As measured, BiSI (Pnma) has a volume of 29.62 Å³/atom (diffraction).
Q: What does SCAN+rVV10 give for BiSI (P21/m)?
A: The V/N is 34.9 A^3/atom.

Task: estimate the DFT-r2SCAN result for TiSiC2 (P3m1) (under 9 GPa pressure).
Answer: V/N 11.1 A^3/atom

Q: What does MACE-MPA-0 (machine-learned potential) give for Al3Ag2Y (P6/mmm)?
A: The softest optical mode frequency at q = 0 (negative if unstable) is 80.76 cm^-1.

Q: What does DFT-HSE06 give for Nb2Cr3Co (R-3m)?
A: The density of electronic states g(E) within roughly 0.2 eV on either side of the Fermi level is 0.680 states/eV per atom, the G_Hill is 65.35 GPa, the isotropic Young's modulus in the Voigt–Reuss–Hill (VRH) scheme is 180.6 GPa, the elastic stiffness constant C11 is 363.0 GPa, the elastic stiffness constant C12 is 239.9 GPa and the elastic stiffness constant C13 is 152.5 GPa.

Task: estimate the DFT-r2SCAN result for Zr6CO5 (P4/mmm).
Answer: mass density 6.804 g/cm³, mean nearest-neighbour (NN) spacing 2.225 Å, lattice constant a 3.158 Å, unit cell dimension c 15.64 Å and O-site bond length averaged over the 6 nearest neighbours 2.412 Å

Task: estimate the DFT-r2SCAN result for Zr3ZnN (Pmmm).
Answer: mass density 6.625 g/cm³, mean nearest-neighbour (NN) spacing 2.390 Å, lattice constant a 3.286 Å, lattice constant b 4.339 Å, unit cell dimension c 6.208 Å and Zn-site bond length averaged over the 12 nearest neighbours 3.156 Å

Q: What does DFT-r2SCAN give for wolframite-type VInO4?
A: The V-site bond length averaged over the 6 nearest neighbours is 1.895 Å.

Task: estimate the r2SCAN+rVV10 result for Ge5STe4 (R3m) (remark: doubtful: it relaxed to a cell whose proportions differ from the given one's by over 8%).
Answer: calculated smallest direct gap 1.064 eV

Q: What does DFT-PBEsol give for SnCdCuAgSe4 (I-4)?
A: The G_Hill is 17.29 GPa, the isotropic Young's modulus in the Voigt–Reuss–Hill (VRH) scheme is 47.18 GPa, the elastic stiffness constant C11 is 72.57 GPa, the elastic stiffness constant C12 is 52.63 GPa, the elastic stiffness constant C13 is 50.86 GPa and the elastic stiffness constant C33 is 69.34 GPa.

Q: What does DFT-PBEsol give for Cs6B2AsP3 (P1) (remark: doubtful)?
A: The reciprocal of the direction-averaged inverse hole effective mass is 1.549 m₀.

Task: estimate the DFT-PBEsol result for InAg2Ca (Fm-3m) (under 3 GPa pressure).
Answer: softest optical mode frequency at q = 0 (negative if unstable) 80.39 cm^-1

Task: estimate the DFT-r2SCAN result for CdZnMgSe3 (P21).
Answer: reciprocal of the direction-averaged inverse hole effective mass 0.406 m₀, G_Hill 19.45 GPa, isotropic Young's modulus in the Voigt–Reuss–Hill (VRH) scheme 52.17 GPa, maximum phonon frequency at Γ (simulation cell) 281.6 cm^-1, mixing energy relative to MgZn2Se3 and MgCd2Se3 in the Cmc21 structure 1.051 meV/atom and Poisson's ratio (Hill) 0.341